Simulation summary

With PET-OMAD-S+D3(BJ) (machine-learned potential), we obtain for ullmannite-type IrBiSe a formation energy from the elements of -0.30 eV atom⁻¹.

Calculations on the (11-20) surface of LaHfAs2 in R-3m (10.0 Å film) with DFT (PBEsol) yield an E_surf of 1.31 J/m2.

With r2SCAN meta-GGA, we obtain for a neutral Zr antisite on the Pb site in Tl2PbZrS4 in C2/c, No. 15 (simulation box of 32 atoms) (remark: doubtful: the moment doesn't fit the electron count, so bands are partly filled on this k-mesh) a cell spin magnetic moment of 1.889 μ_B and a highest spin moment of any atom of 0.558 μ_B.

Calculations on the Ti6N5(110) surface in C2/m, No. 12 (4.3-Å-thick slab) with HSE06 hybrid DFT (remark: doubtful: it includes the strain energy of another functional's geometry) yield an E_surf of 2.64 J/m2.

With r2SCAN meta-GGA, we obtain for the neutral In vacancy (site 1 of 3) in In3Al5P6Sb2 in Cm, No. 8 (simulation box of 48 atoms) a N(E) within ~0.4 eV of EF of 0.168 states/eV per atom.

Calculations on the Si7C(100) surface in I-42m, No. 121 (12.9-Å-thick slab) with HSE06 hybrid DFT yield a calculated direct gap Eg,dir of 0.411 eV.

With SevenNet-l3i5 (machine-learned potential), we obtain for YbCuSb in P63mc (remark: doubtful: it relaxed to a cell whose proportions differ from the given one's by over 8%) an atomic volume of 22.7 Å3/atom.

With HSE06 hybrid DFT, we obtain for Ce substituting for Ti in Ruddlesden-Popper Sr2TiO4 (sublattice concentration 1/5) a calculated maximum gap around the Fermi energy of 3.815 eV and a calculated occupied-unoccupied gap of 3.815 eV. In experiments on undoped Sr2TiO4 (I4/mmm), the band gap is 3.25 eV (powder, photoelectrochemical photocurrent spectrum).